DFT results

Within rev-vdW-DF2, Sb on the Mo site in MoTaS2Te2 in P-6m2, No. 187 (substitution level 1/4) is found to have a substitutional energy of 3.21 eV.

The (11-20) surface of δ-WN in P-6m2 (5.7 Å film) was studied in DFT (PBE), where its E_surf equals 1.71 J m-2.

Cd2SrSb2 in P-3m1, No. 164 was studied in DFT (PBEsol), where its lattice parameter a equals 4.706 Å, its c-axis lattice parameter equals 7.737 Å, its theoretical density equals 6.222 g/cm^3, its average nearest-neighbor distance equals 2.960 Å and its minimum interatomic distance equals 2.868 Å. Measurements on it find a = 4.709, c = 7.822 Å (diffraction).

Within DFT (PBEsol), P on the S site (site 4 of 4) in IrS2 in Pnma, No. 62 (substitution level 1/32) (remark: doubtful: the moment doesn't fit the electron count, so bands are partly filled on this k-mesh) is found to have a net μ_spin per cell of 0.504 μB and a largest local spin magnetic moment μ_spin of 0.095 μB.

A neutral Ge antisite on the Si site (site 4 of 4) in SiGe in Pm, No. 6 (32-site supercell, μ_Si at the Si-rich limit) was studied in DFT (PBEsol), where its defect formation energy equals -0.04 eV.

Within DFT (PBEsol), NbTaSc2O8 in P1, No. 1 is found to have a harmonic average of the effective mass of holes over crystal directions of 3.711 m_e and a ΔH_mix relative to ScTaO4 (Pc) and ScNbO4 (Pc) of 0.503 meV/atom.

BiBa4Sb in I4mm, No. 107 was studied in DFT (PBEsol), where its E_f equals -0.85 eV/atom.

A neutral S antisite on the Se site in GaCuSSe in Cc, No. 9 (+0.75% equibiaxial strain parallel to (001) ({001} of the underlying tetragonal lattice), 32-atom simulation cell, pure elements as reservoirs) was studied in r2SCAN meta-GGA, where its defect formation energy equals -0.23 eV.

The (010) surface plane of CdP4 in P2_1/c, No. 14 (5.1 Å thick layer) was studied in revPBE+D3(BJ) (remark: doubtful: the cells may differ in a second way, such as a distortion that only some of them made, so their differences needn't come from the stated change), where its conduction band minimum below the vacuum level equals 4.81 eV.

Within r2SCAN meta-GGA, the (100) surface plane of MoWN2 in Imm2, No. 44 (4.3 Å thick layer) (remark: doubtful: it includes the strain energy of another functional's geometry) is found to have an E_surf of 2.18 J m-2.

Al3InSb2As2 in Cmm2 was studied in r2SCAN meta-GGA, where its E_f equals -0.37 eV/atom.

Within rVV10, an isolated sheet of 1T-FeI2 (3-layer slab) is found to have a cleavage energy Ecl of 0.31 J m-2.

Within rSCAN, Br substituting for S (site 1 of 3) in Rb2GeS3 in C2/m (16.7% Br) is found to have a net μ_spin per cell of 1 μB and a largest local spin magnetic moment μ_spin of 0.176 μB.

Within LAK, a neutral missing Sc atom in BiScO2S in P-6m2, No. 187 (vs. pure elements, 30 atoms/cell) (remark: doubtful: it includes the strain energy of another functional's geometry) is found to have a defect formation energy of 10.56 eV.

Within r2SCAN meta-GGA, a neutral missing W atom in WSnO4 in I4_1md, No. 109 (vs. pure elements, 24 atoms/cell) is found to have a defect formation energy of 0.74 eV.

Bi on the Ge site in GeSi2 in P-3m1, No. 164 (+1% biaxial strain in the (0001) plane (cubic {111}), 1 in 8 substituted) was studied in DFT (PBE) (remark: doubtful), where its net μ_spin per cell equals 0.000 μB and its largest local spin magnetic moment μ_spin equals 0.000 μB.

An isolated sheet of GaS in P6_3mc, No. 186 (3-layer slab) was studied in r2SCAN+D3(BJ), where its cleavage energy Ecl equals 0.27 J m-2.

The (11-20) surface plane of Cd2SSe in P3m1, No. 156 (8.6 Å thick layer) was studied in HSE06@PBE, where its conduction band minimum below the vacuum level equals 4.14 eV.

A neutral Ti antisite on the Si site in TiSi in Cmmm, No. 65 (32-atom simulation cell) was studied in DFT (PBEsol), where its density of states N(E) averaged over approximately EF ± 0.4 eV equals 0.661 states/eV per atom.

Within r2SCAN meta-GGA, the (100) surface of MgFeF4 in Cmmm (13.3 Å film) is found to have a conduction band minimum below the vacuum level of 4.47 eV.

The (001) surface plane of MnP-type PdSi in Pnma, No. 62 (12.2 Å thick layer) was studied in DFT (PBE), where its density of states N(E) averaged over approximately EF ± 0.2 eV equals 0.399 states/eV per atom.

Within rev-vdW-DF2, a sheet of BaSnF4 in P4/nmm (1 layer) is found to have an average nearest-neighbor distance of 2.345 Å, a vertical distance between the top and bottom atoms of 8.318 Å and a lattice parameter a of 4.377 Å.

Within DFT (PBEsol), Zn on the Si site (next to 1 Co, 3 Ni and 3 Pt) in NiPt2CoSi2 in R3m, No. 160 (25% Zn substitution) is found to have a density of states N(E) averaged over approximately EF ± 0.4 eV of 0.712 states/eV per atom, a spin polarization near the Fermi level of -12.55 %, a net μ_spin per cell of 0.474 μB and a largest local spin magnetic moment μ_spin of 0.374 μB.

A neutral missing Hf atom in Zr4Hf in P-6m2, No. 187 (40-atom simulation cell) was studied in r2SCAN meta-GGA, where its mean outward relaxation of the nearest neighbours around the defect equals -0.042 Å and its largest displacement of a host atom equals 0.155 Å.